{"compound": "AlMnNb", "space_group": "#194", "system": "spins ferromagnetic", "method": "HISS", "calculated electronic band gap [eV]": 0.0}
{"compound": "Sn₃Eu₄S₂Te₅", "space_group": "#8", "method": "MACE-MPA-0 (machine-learned potential)", "E_form [eV atom⁻¹]": -1.2}
{"compound": "Gd₃Si₂", "space_group": "#127", "method": "DFT-r2SCAN", "lowest Γ-point phonon frequency excluding acoustic modes (imaginary reported as negative) [cm⁻¹]": 73.98}
{"compound": "TlRhTaLi", "space_group": "#216", "method": "PET-OMat-S+D3(BJ) (machine-learned potential)", "G_Hill [GPa]": 62.74, "VRH-averaged elastic modulus E [GPa]": 165.9, "elastic stiffness constant C11 [GPa]": 203.6, "elastic stiffness constant C12 [GPa]": 131.9, "elastic stiffness constant C44 [GPa]": 91.21, "Poisson's ratio ν_H in the Hill approximation": 0.323}
{"compound": "Cd₂Ni₃Pt₃", "space_group": "#47", "method": "MACE-MPA-0 (machine-learned potential)", "bulk elastic modulus [GPa]": 150}
{"compound": "CuS", "space_group": "#216", "method": "DFT-PBEsol", "average volume per atom [A^3/atom]": 17, "experiment": "CuS (P63/mmc): volume 17.01 Å³/atom (diffraction)"}
{"compound": "WLi₈Se₃O₁₆", "space_group": "#3", "method": "DSH", "calculated electronic band gap [eV]": 6.2}
{"compound": "Cu₅NiRh", "space_group": "#8", "method": "PET-OMat-S (machine-learned potential)", "average volume per atom [A^3/atom]": 12}